{"compound": "GaN", "space_group": "P63mc", "system": "at a (0001) biaxial strain of +3.6%", "method": "GGA-PBE", "calculated width of the largest electronic gap close to EF [eV]": 1.278, "calculated ε(lowest unoccupied) − ε(highest occupied) [eV]": 1.278, "experiment": "unstrained GaN (2H, P63mc): band gap 3.4 eV"}
{"compound": "Zr3HfO8", "space_group": "I-42m", "method": "GGA-PBEsol", "calculated width of the largest electronic gap close to EF [eV]": 4.154, "calculated ε(lowest unoccupied) − ε(highest occupied) [eV]": 4.154}
{"compound": "černýite (SnCdCu2S4)", "method": "PBE0", "remark": "doubtful", "calculated width of the largest electronic gap close to EF [eV]": 1.715, "experiment": "band gap 1.29 eV (stannite, direct)"}
{"compound": "AgScP2S6", "space_group": "P-31c", "system": "Ca dopant on a Sc site (CaSc), on 1 of 4 sublattice sites", "method": "r2SCAN+D3(BJ)", "calculated width of the largest electronic gap close to EF [eV]": 1.944, "calculated ε(lowest unoccupied) − ε(highest occupied) [eV]": 0.000}
{"compound": "HgCd7Se6Te2", "space_group": "Amm2", "system": "neutral vacancy on the Se sublattice (VSe) (site 4 of 4), 32-atom supercell", "method": "r2SCAN+D3(BJ)-ATM", "calculated width of the largest electronic gap close to EF [eV]": 1.141, "calculated ε(lowest unoccupied) − ε(highest occupied) [eV]": 1.141}
{"compound": "SnPbSTe", "space_group": "R3m", "system": "neutral vacancy on the S sublattice (VS), 28-atom supercell", "method": "PBE0", "remark": "doubtful", "calculated width of the largest electronic gap close to EF [eV]": 0.996}
{"compound": "wurtzite MgO", "space_group": "P63mc", "system": "neutral O interstitial, 36-atom cell", "method": "GGA-PBEsol", "calculated width of the largest electronic gap close to EF [eV]": 3.180, "calculated ε(lowest unoccupied) − ε(highest occupied) [eV]": 3.180, "experiment": "undoped MgO (Fm-3m): band gap 7.77 eV (reflectance)"}
{"compound": "GeSi9", "space_group": "I-4", "system": "As dopant on a Ge site (AsGe), on 1 of 4 sublattice sites", "method": "GFN1-xTB (tight binding)", "calculated width of the largest electronic gap close to EF [eV]": 0.511, "calculated ε(lowest unoccupied) − ε(highest occupied) [eV]": 0.000}
{"compound": "Rb2PbCl6", "space_group": "Fm-3m", "system": "neutral Rb vacancy, 36-atom cell", "method": "HSEsol", "calculated width of the largest electronic gap close to EF [eV]": 1.692, "largest single-site spin moment (m_max) [Bohr magnetons]": 0.036}
{"compound": "calcite-type GaBO3", "space_group": "R-3c", "system": "neutral B-on-Ga antisite, 40-atom cell", "method": "HSE06@PBE", "calculated width of the largest electronic gap close to EF [eV]": 5.203, "calculated ε(lowest unoccupied) − ε(highest occupied) [eV]": 5.203}
{"compound": "tausonite (TiSrO3)", "method": "r2SCAN+rVV10", "calculated width of the largest electronic gap close to EF [eV]": 2.272, "calculated ε(lowest unoccupied) − ε(highest occupied) [eV]": 2.272, "experiment": "band gap 3.2 eV (298 K)"}
{"compound": "Y2Sc2InN5", "space_group": "R-3m", "system": "neutral Sc vacancy, 30-atom cell", "method": "HSE", "remark": "doubtful: the moment doesn't fit the electron count, so bands are partly filled on this k-mesh", "calculated width of the largest electronic gap close to EF [eV]": 1.730, "calculated ε(lowest unoccupied) − ε(highest occupied) [eV]": 0.000, "total spin moment per cell [Bohr magnetons]": 2.555, "largest single-site spin moment (m_max) [Bohr magnetons]": 0.376}
{"compound": "Na3KI4", "space_group": "Pm-3m", "method": "r²SCAN", "calculated width of the largest electronic gap close to EF [eV]": 4.265, "calculated ε(lowest unoccupied) − ε(highest occupied) [eV]": 4.265}
{"compound": "Ge4Se3Te", "system": "Al dopant on a Ge site (AlGe) (next to 2 Se and 1 Te) in a sheet, on 1 of 16 sublattice sites", "method": "WC", "remark": "doubtful: the k-mesh, or the interpolation on it, may be too coarse", "calculated width of the largest electronic gap close to EF [eV]": 0.289, "calculated ε(lowest unoccupied) − ε(highest occupied) [eV]": 0.000}
{"compound": "GeSi2N4", "space_group": "Pm", "system": "S substituting for N (site 6 of 8), 1 in 16", "method": "r²SCAN", "calculated width of the largest electronic gap close to EF [eV]": 1.356, "calculated ε(lowest unoccupied) − ε(highest occupied) [eV]": 0.571}
{"compound": "SnGeO4", "space_group": "Cmmm", "system": "neutral Ge on the Sn site (GeSn), 24-atom supercell", "method": "GGA-PBE", "calculated width of the largest electronic gap close to EF [eV]": 0.737, "calculated ε(lowest unoccupied) − ε(highest occupied) [eV]": 0.737}
{"compound": "Zn3CdMgO5", "space_group": "R3m", "system": "Ga dopant on a Cd site (GaCd), on 1 of 4 sublattice sites", "method": "GGA-PBE", "calculated width of the largest electronic gap close to EF [eV]": 0.450, "calculated ε(lowest unoccupied) − ε(highest occupied) [eV]": 0.000}
{"compound": "alpha-Ga2O3", "space_group": "R-3c", "method": "WC", "calculated width of the largest electronic gap close to EF [eV]": 2.627, "calculated ε(lowest unoccupied) − ε(highest occupied) [eV]": 2.627, "experiment": "band gap 5.1 eV (α, corundum)"}
{"compound": "CaCsI2Br", "space_group": "Pmmm", "system": "neutral Br on the I site (BrI), 30-atom supercell", "method": "PBE+D3(BJ)", "calculated width of the largest electronic gap close to EF [eV]": 3.718, "calculated ε(lowest unoccupied) − ε(highest occupied) [eV]": 3.718}
{"compound": "2H-SnS2", "space_group": "P-3m1", "system": "at a (0001) biaxial strain of -1.2%", "method": "r2SCAN+D3(BJ)", "calculated width of the largest electronic gap close to EF [eV]": 1.765, "calculated ε(lowest unoccupied) − ε(highest occupied) [eV]": 1.765, "experiment": "unstrained SnS2 (P-3m1): band gap 2.31 eV"}
{"compound": "Ga5InN6", "space_group": "P3m1", "system": "Hg dopant on a Ga site (HgGa) (site 1 of 5), on 1 of 15 sublattice sites", "method": "r2SCANh", "calculated width of the largest electronic gap close to EF [eV]": 1.380, "calculated ε(lowest unoccupied) − ε(highest occupied) [eV]": 0.000}
{"compound": "GeSiC2", "space_group": "P-4m2", "system": "neutral vacancy on the C sublattice (VC), 32-atom supercell", "method": "PBE+D3(BJ)", "remark": "doubtful: the moment doesn't fit the electron count, so bands are partly filled on this k-mesh", "calculated width of the largest electronic gap close to EF [eV]": 1.092, "calculated ε(lowest unoccupied) − ε(highest occupied) [eV]": 0.000}
{"compound": "4H-ZnS", "space_group": "P63mc", "method": "PBE+D3(BJ)", "calculated width of the largest electronic gap close to EF [eV]": 2.193, "calculated ε(lowest unoccupied) − ε(highest occupied) [eV]": 2.193, "experiment": "band gap 3.85 eV (4H)"}
{"compound": "Al2PAs", "space_group": "Pm", "system": "Te dopant on an As site (TeAs) (site 2 of 3), on 1 of 12 sublattice sites", "method": "GGA-PBEsol", "calculated width of the largest electronic gap close to EF [eV]": 1.141, "calculated ε(lowest unoccupied) − ε(highest occupied) [eV]": 0.000}
{"compound": "sillimanite (Al2SiO5)", "system": "F dopant on an O site (FO) (next to 1 Si), on 1 of 20 sublattice sites", "method": "LDA", "calculated width of the largest electronic gap close to EF [eV]": 4.591, "calculated ε(lowest unoccupied) − ε(highest occupied) [eV]": 0.000, "experiment": "undoped Al2SiO5 (Pnma): band gap 9.1 eV (single crystal, XPS valence edge plus core-level electron energy loss onset)"}
{"compound": "Ga4TeSe3", "space_group": "P3m1", "method": "HSEsol", "calculated width of the largest electronic gap close to EF [eV]": 1.114, "calculated ε(lowest unoccupied) − ε(highest occupied) [eV]": 1.114}
{"compound": "layered hexagonal ScN", "system": "Ga dopant on a Sc site (GaSc), on 1 of 16 sublattice sites", "method": "HSEsol", "calculated width of the largest electronic gap close to EF [eV]": 1.603, "calculated ε(lowest unoccupied) − ε(highest occupied) [eV]": 1.603, "experiment": "undoped ScN (Fm-3m): band gap 0.9 eV"}
{"compound": "TiZr2HfO8", "space_group": "I-4", "system": "neutral vacancy on the Hf sublattice (VHf), 48-atom supercell", "method": "r2SCANh", "calculated width of the largest electronic gap close to EF [eV]": 2.248, "calculated ε(lowest unoccupied) − ε(highest occupied) [eV]": 2.034, "total spin moment per cell [Bohr magnetons]": 4, "largest single-site spin moment (m_max) [Bohr magnetons]": 0.780}
{"compound": "HfZnCu2S4", "space_group": "I-4", "system": "Co dopant on a Cu site (CoCu) (site 1 of 2), on 1 of 8 sublattice sites", "method": "GGA-PBEsol", "calculated width of the largest electronic gap close to EF [eV]": 0.244, "calculated ε(lowest unoccupied) − ε(highest occupied) [eV]": 0.000}
{"compound": "Sn9Si3O16", "space_group": "C222", "method": "r²SCAN", "calculated width of the largest electronic gap close to EF [eV]": 1.513, "calculated ε(lowest unoccupied) − ε(highest occupied) [eV]": 1.513}
{"compound": "Cd5SeTe4", "space_group": "Cm", "system": "P substituting for Te (site 3 of 4), 1 in 12", "method": "mBJ", "calculated width of the largest electronic gap close to EF [eV]": 1.577, "calculated ε(lowest unoccupied) − ε(highest occupied) [eV]": 0.000, "experiment": "undoped Cd5SeTe4 (alloy, F-43m): band gap 1.43 eV (photoluminescence)"}
{"compound": "Ga4Te3S", "space_group": "P3m1", "system": "under -2% of biaxial strain in the (0001) plane", "method": "HSE06@PBE", "calculated width of the largest electronic gap close to EF [eV]": 1.027, "calculated ε(lowest unoccupied) − ε(highest occupied) [eV]": 1.027}